First-principles data

Cs2CdGeI6 (No. 38) was studied in r2SCAN, where its volume equals 43.5 Å³/atom.

BiGaO3 (No. 8) (compare: mixture) was studied in PBE, where its volume in PBE equals 13.71 Å³ per atom and its formation energy in PBE equals -1.493 eV per atom.

Within r2SCAN, KSrMn2O5 (No. 26) is found to have a calculated least direct gap of 0.89 eV.

Sb2SeS2 (No. 4) was studied in r2SCAN, where its volume equals 30.8 Å³/atom.

Within rev-vdW-DF2, ZrSiTe (P4/nmm) is found to have a density of 6.32 g/cm³ and a states at Fermi level of 0.14 per eV per atom. In experiments on it, the density is 6.309 g/cm³ (tetragonal, X-ray density from lattice parameters).

Li2Mn3F12 (No. 148) was studied in r2SCAN+U, where its density equals 3.68 g/cm³ and its energy above competing phases equals 24 meV/atom.

Within r2SCAN+U, YFe2O4 (No. 10) is found to have a volume of 12.6 Å³/atom.

BaAg2Hg2S4 (No. 2) was studied in r2SCAN+rVV10, where its formation energy equals -0.67 eV/atom.

Na5HoTe4 (No. 141) was studied in PBE (remark: 4f levels left out), where its calculated least direct gap equals 1.98 eV.

BaCoSiO4 (No. 146) was studied in r2SCAN+U, where its formation energy equals -2.66 eV/atom.

Lu2BiS3Cl3 (No. 59) was studied in HSE06, where its calculated band gap equals 2.57 eV.

Within derived from the RPA on formation and cohesion (on PBEsol's orbitals), Li5Ge (P-3m1) is found to have a formation energy per Li atom by the RPA of -0.30 eV.

Within r2SCAN+U, Ca2FeTaO6 (R3) is found to have a density of 5.77 g/cm³ and an energy above competing phases of 20 meV/atom.

BaMnO(PO4) (No. 12) was studied in r2SCAN+U, where its magnetic moment equals 0.00 μB/atom.

ScS (No. 194) was studied in r2SCAN, where its volume equals 18.0 Å³/atom. In the lab, ScS (Fm-3m) shows a volume of 17.23 Å³/atom (diffraction).

Ni2PdBr6 (No. 162) was studied in r2SCAN+rVV10, where its magnetic moment equals 0.00 μB/atom.

Cs8LaFe (P-3m1) was studied in r2SCAN, where its density equals 2.43 g/cm³, its energy above competing phases equals 156 meV/atom, its cohesive energy equals 1.25 eV/atom and its states at Fermi level equals 1.04 per eV per atom.

Within HSE06, NaCa2ScS4 (No. 65) is found to have a calculated band gap of 2.97 eV.

Ba2La7Sb11 (No. 139) was studied in the learned potential PET-MAD, at its own relaxed structure and not DFT's, where its volume, as a learned potential alone relaxes it equals 34.95 Å³ per atom, its formation energy, as a learned potential alone relaxes it equals -1.204 eV per atom and its energy above rivals, as a learned potential alone relaxes it equals 123 meV per atom.

LuIn (No. 123) was studied in r2SCAN, where its density equals 9.80 g/cm³ and its states at Fermi level equals 0.51 per eV per atom.

TlAgTe (No. 166) was studied in HSE06, where its calculated band gap equals 0.75 eV.

Within r2SCAN+D4, (C4H8O4)Cl2 (No. 2) is found to have a magnetic moment of 0.00 μB/atom.

Within r2SCAN+rVV10, TlCa2TaO6 (No. 14) is found to have a density of 7.26 g/cm³, an energy above competing phases of 14 meV/atom and a cohesive energy of 5.97 eV/atom.

Within r2SCAN, K3TlS2 (Pn-3m) is found to have a magnetic moment of 0.00 μB/atom.

SmYSb (I4/mmm) was studied in r2SCAN, where its density equals 6.81 g/cm³, its energy above competing phases equals 19 meV/atom and its states at Fermi level equals 0.92 per eV per atom.

RbLuF4 (No. 166) was studied in PBEsol, where its calculated band gap equals 6.28 eV.

P4S13 (P1) was studied in r2SCAN+D4, where its calculated band gap equals 1.75 eV.

Within r2SCAN+rVV10, Co3Ni2Rh (No. 38) is found to have a volume of 11.2 Å³/atom.

Within PBE, Na3NbSe4 (No. 36) is found to have a formation energy of -0.97 eV/atom.

K2Mo3Se3 (No. 187) was studied in r2SCAN, where its magnetic moment equals 0.00 μB/atom.

Within PBEsol+U+V (U and V by linear response), MgVO2 (No. 166) (element: V) is found to have a largest moment of an atom by PBEsol+U+V of 2.24 μB.

CaFeOS (No. 186) was studied in r2SCAN, where its calculated least direct gap equals 0.85 eV.